DFT results

| crystal | space group | case | functional | remark | result | experiment |
|---|---|---|---|---|---|---|
| CuPt-ordered GaAs₀.₅Sb₀.₅ | #160 | - | DFT (PBE) | doubtful | D(E) averaged from about 0.2 eV below to about 0.2 eV above E_F 0.027 states/eV per atom | - |
| Co2 Sn1 Zn1 | #123 | AFM, alternating (001) planes | DFT (PBEsol) | - | net magnetic moment μ 0.0 μB per atom | - |
| antiperovskite Mn₃GaC | - | - | DFT (PBEsol) | - | mean atomic volume 11 Å^3/atom | volume 11.83 Å³/atom (diffraction) |
| wurtzite GaSb | #186 | uniaxial [112̄0] strain of -1% | DFT (PBEsol) | - | mean transverse normal strain 0.251 % | - |
| Al1 Ga1 P1 Sb1 | #156 | - | PBE+D3 | doubtful: the gap is so narrow that the bands may be inverted | electron effective mass m* 0.20 mₑ | - |
| WSeTe | P-3m1 | +2% biaxial strain in the (0001) plane, other dimensions held | r2SCAN+D3(BJ) | without LO-TO splitting | ω_max(Γ) 278 cm^-1 | - |
| SrCaRu2O6 | I-42m | - | DFT (PBE) | - | cell length a 5.494 angstrom; c 8.003 angstrom; density ρ 5.854 g cm⁻³; average nearest-neighbor distance 2.097 angstrom | - |
| Cl6 Cr1 Ni1 | #146 | - | rev-vdW-DF2 | not the ground state | D(E) averaged from about 0.2 eV below to about 0.2 eV above E_F 0.857 states/eV per atom; spin polarization ratio near the Fermi energy -53.73 %; highest spin moment of any atom 2.698 μ_B | - |
| B2 Hf3 | #194 | - | r2SCAN+SOC | - | D(E) averaged from about 0.2 eV below to about 0.2 eV above E_F 0.589 states/eV per atom | - |
| HCrO2 | I4/m | - | MACE-MPA-0 (machine-learned potential) | - | energy per atom referenced to the Cmcm structure 53.58 meV/atom | - |
| Sn3SiGe4 | P3m1 | +2% uniaxial strain along [0001] | DFT (PBE) | - | cell length a 4.238 angstrom; c 14.48 angstrom; density ρ 4.973 g cm⁻³; average nearest-neighbor distance 2.600 angstrom; d_min(Sn–first shell) 2.645 angstrom; longest Sn–neighbour distance in the first coordination sphere 2.785 angstrom | - |
| La2 Ni1 O4 | #69 | +2.25% shear deformation between [001] and [110] | MACE-MPA-0 (machine-learned potential) | - | stress in shear 1.673 GPa | - |
| rock-salt LaAs | #225 | uniaxial [111] strain of -0.5% | revPBE+D3(BJ) | - | mean atomic volume 28 Å^3/atom | unstrained LaAs (Fm-3m): volume 29.09 Å³/atom (diffraction) |
| Cd | P6/mmm | - | DFT-LDA | doubtful | average v_F 13.28 10⁵ m/s | - |
| C2 Hf1 Si1 | #25 | - | LAK | - | D(E) averaged from about 0.2 eV below to about 0.2 eV above E_F 0.313 states/eV per atom; average v_F 6.562 10⁵ m/s | - |
| Ge7 Si5 Sn2 | #44 | 29% unlike-species pairs, Imm2 ordering | r2SCAN meta-GGA | - | mean atomic volume 23 Å^3/atom | - |
| hcp Fe | #194 | uniaxial [112̄0] strain of -1.5% | DFT (PBE) | doubtful | c 3.896 angstrom; density ρ 9.200 g cm⁻³; average nearest-neighbor distance 2.404 angstrom; d_min(Fe–first shell) 2.404 angstrom; longest Fe–neighbour distance in the first coordination sphere 2.456 angstrom; mean transverse normal strain 0.336 % | unstrained Fe (α, Im-3m): density 7.87 g/cm³ |
| C4 Ge1 Si4 Sn1 | #156 | -2% isotropic strain within the (101̄0) plane | DFT (PBEsol) | - | mean atomic volume 13 Å^3/atom | - |
| berthierite (FeSb2S4) | Pnma | -1.6% uniaxial strain along [100] | PET-OMat-S (machine-learned potential) | - | mean atomic volume 20 Å^3/atom | unstrained FeSb2S4 (Pnma): volume 21.65 Å³/atom (diffraction) |
| S2 W1 | #194 | +1.6% equibiaxial strain in (0001), other strain components zero | GW (G₀W₀@LDA) | - | calculated energy gap 1.4 eV | unstrained S2 W1 (2H, P63/mmc): band gap 1.4 eV (bulk, indirect) |
| wurtzite AlAs | #186 | uniaxial [112̄0] strain of -3.6% | DFT (PBEsol) | - | cell length a 4.009 angstrom; c 6.625 angstrom; density ρ 3.764 g cm⁻³; average nearest-neighbor distance 2.433 angstrom; d_min(As–first shell) 2.433 angstrom; longest As–neighbour distance in the first coordination sphere 2.462 angstrom | unstrained AlAs (cubic, F-43m): density 3.76 g/cm³ (300 K) |
| Ta1 Te4 W1 | - | atomically thin sheet, under an in-plane biaxial strain of +1.5% | DFT (PBE) | - | D(E) averaged from about 0.2 eV below to about 0.2 eV above E_F 0.652 states/eV per atom; elastic strain energy 3.607 meV/atom; mean in-plane 2D stress (positive = tensile) 1.142 N/m | - |
| hexagonal GeSb₄Te₇ | #164 | -2.4% isotropic strain within the (0001) plane | rVV10 | - | cell length a 4.273 angstrom; c 24.57 angstrom; density ρ 6.210 g cm⁻³; average nearest-neighbor distance 3.046 angstrom; d_min(Sb–first shell) 3.031 angstrom; longest Sb–neighbour distance in the first coordination sphere 3.229 angstrom | unstrained GeSb4Te7 (hexagonal, P-3m1): a = 4.21, c = 23.65 Å; unstrained GeSb4Te7 (trigonal, P-3m1): density 6.503 g/cm³ (calculated from lattice parameters) |
| ordered Ga₁.₅Al₀.₅O₃ | #8 | -0.8% isotropic strain within the (001) plane | DFT (PBEsol) | - | cell length a 12.10 angstrom; unit-cell parameter b 3.001 angstrom; c 5.795 angstrom; density ρ 5.392 g cm⁻³; average nearest-neighbor distance 1.833 angstrom; d_min(Ga–first shell) 1.822 angstrom | - |